First-principles data

| Compound | Symmetry | System | Theory | Remark | Result | expt. |
|---|---|---|---|---|---|---|
| TiSi5C6 | P31m | - | DFT-PBE | - | harmonic average of the effective mass of holes over crystal directions 1.568 m0 | - |
| SnNiCuAg | Pmn2<sub>1</sub>, #31 | - | DFT (LDA) | - | ΔE<sub>f</sub> 0.0 eV/atom | - |
| SnNF | F-43m, #216 | - | DFT-r2SCAN | - | calculated energy gap 0.9 eV | - |
| ordered Hf<sub>0.5</sub>Ti<sub>0.5</sub>S<sub>2</sub> | I4<sub>1</sub>/amd, #141 | - | MACE-MPA-0+D3(BJ) (machine-learned potential) | without LO-TO splitting | highest-frequency Γ mode without LO–TO splitting 462 1/cm | - |
| VTaPdS<sub>6</sub> | - | atomically thin sheet | DFT-PBEsol | - | work function Φ 5.3 eV | - |
| Al<sub>3</sub>Cu<sub>2</sub>Co | Fmm2, #42 | - | DFT-PBEsol | doubtful | minimum first-shell distance around Co 2.503 Å | - |
| CrTiPb<sub>2</sub>O<sub>6</sub> | P4/mmm, #123 | - | PET-OMat-S (machine-learned potential) | without LO-TO splitting | highest-frequency Γ mode without LO–TO splitting 590 1/cm | - |
| Al<sub>3</sub>Cu<sub>2</sub>Ir | Fmm2, #42 | at 6 GPa | r²SCAN+rVV10 | - | density of states N(E) averaged over approximately E<sub>F</sub> ± 0.2 eV 0.291 states/eV per atom | - |
| Al3PAs2 | Cm | - | DFT-r2SCAN | - | harmonic average of the effective mass of holes over crystal directions 0.298 m0 | - |
| germanium monoxide | - | atomically thin sheet | DFT-HSE06 | - | calculated energy gap 3.3 eV | - |
| lanthanum scandate | P6<sub>3</sub>/mmc, #194 | +2% uniaxial strain along [0001] | DFT-PBEsol | - | volume 15 Å^3/atom | unstrained LaScO3 (Pnma): volume 13.31 Å³/atom (diffraction) |
| Al<sub>2</sub>In<sub>3</sub>BN<sub>6</sub> | P31m, #157 | -0.5% uniaxial strain along [0001] | DFT-PBE | - | calculated min. direct gap 0.827 eV | - |
| Ta<sub>2</sub>Si<sub>3</sub>C<sub>5</sub> | R3m, #160 | - | LDA (VWN) | - | density of states N(E) averaged over approximately E<sub>F</sub> ± 0.2 eV 0.210 states/eV per atom | - |
| Zn2InAl3O8 | Cm | -4.5% biaxial strain in the (100) plane | DFT-PBE | - | longest Al bond length in the first coordination shell 1.999 Å; lattice strain Δd/d<sub>0</sub> of the (100) planes 3.203 % | - |
| Ge<sub>2</sub>Si | I-4m2, #119 | -2% biaxial strain in the (110) plane | Tersoff (force field) | - | strain-induced change in total energy 8.603 meV per atom; average in-plane stress (tensile positive) -3.232 GPa | - |
| AuCuClI | Pmm2, #25 | - | PBE+D3 | doubtful: it includes the strain energy of another functional's geometry | ΔE<sub>f</sub> -0.1 eV/atom | - |
| Sr-122 | I4/mmm, #139 | - | DFT-PBEsol | - | volume 17 Å^3/atom | volume 19.04 Å³/atom (diffraction) |
| ordered Sn<sub>0.125</sub>Si<sub>0.875</sub> | P3m1, #156 | - | r²SCAN+rVV10 | - | volume 22 Å^3/atom | - |
| Ge<sub>2</sub>Ga<sub>2</sub>Te<sub>5</sub> | Cm, #8 | - | vdW-DF | - | calculated energy gap 0.0 eV | - |
| TaCrS<sub>4</sub> | Cmmm, #65 | +1.5% uniaxial strain along [010] | DFT-PBE | - | magnetic moment 0.4 μB/atom | - |
| ordered AlP<sub>0.5</sub>As<sub>0.5</sub> | R3m, #160 | +3% biaxial strain in the (0001) plane | DFT-PBEsol | without LO-TO splitting | highest-frequency Γ mode without LO–TO splitting 408 1/cm | - |
| cubic Laves phase Pt<sub>2</sub>Sr | - | on the lattice of BaPt2 | PET-MAD-S 1.6 (machine-learned potential) | - | longitudinal sound velocity v<sub>l</sub> (polycrystalline) 3.578 km/s; polycrystalline shear wave velocity 2.025 km/s; θ<sub>D</sub> from the mean sound velocity 241.9 K | - |
| Ti<sub>2</sub>ZnMnO<sub>6</sub> | R3, #146 | - | DFT-PBE | - | unit-cell parameter a 5.143 Å; c lattice constant 14.18 Å; theoretical density 4.787 g/cm³; average distance from each atom to its closest neighbor 1.930 Å; minimum first-shell distance around Ti 1.889 Å; longest Ti bond length in the first coordination shell 2.119 Å | - |
| WZrC | Ima2, #46 | - | DFT-PBEsol | - | ΔE<sub>f</sub> 0.0 eV/atom | - |
| Ga<sub>2</sub>ScP<sub>2</sub>As | P-6m2, #187 | - | PBE+D3(BJ) | - | ΔE<sub>f</sub> -0.2 eV/atom | - |
| SnI2 | - | sheet | rSCAN | - | ionization potential (IP) 6.0 eV | - |
| PbSb<sub>4</sub>Te<sub>7</sub> | P-3m1, #164 | - | r²SCAN+rVV10 | - | ΔE<sub>f</sub> -0.2 eV/atom | - |
| ordered Si<sub>0.5</sub>Ge<sub>0.5</sub> | Ama2, #40 | +3% shear strain between [001] and [010] | MACE-MPA-0 (machine-learned potential) | - | lowest optical-branch frequency at the BZ center (negative for an imaginary mode) 83.39 1/cm | - |
| Ni<sub>3</sub>Cs<sub>2</sub>P<sub>2</sub>Cl<sub>2</sub> | Fmm2, #42 | at 2 GPa | DFT-PBE | - | calculated energy gap 1.3 eV | - |
| TiWGe<sub>2</sub> | Pmm2, #25 | -0.75% uniaxial strain along [001] | DFT-r2SCAN | - | unit-cell parameter a 3.136 Å; cell length b 4.087 Å; c lattice constant 4.874 Å; theoretical density 10.02 g/cm³; average distance from each atom to its closest neighbor 2.654 Å; minimum first-shell distance around W 2.644 Å | - |
| Ti4ZrN5 | Immm | - | PET-MAD-S 1.6 (machine-learned potential) | - | G<sub>Hill</sub> 147.8 GPa; E<sub>VRH</sub> 368.9 GPa; ν<sub>H</sub> 0.248; longitudinal sound velocity v<sub>l</sub> (polycrystalline) 8.732 km/s; polycrystalline shear wave velocity 5.052 km/s; θ<sub>D</sub> from the mean sound velocity 771.9 K | - |
| Nb<sub>2</sub>PdS<sub>6</sub> | - | atomically thin sheet, +1.2% biaxial strain in its plane | DFT-PBE | - | work function Φ 5.6 eV | - |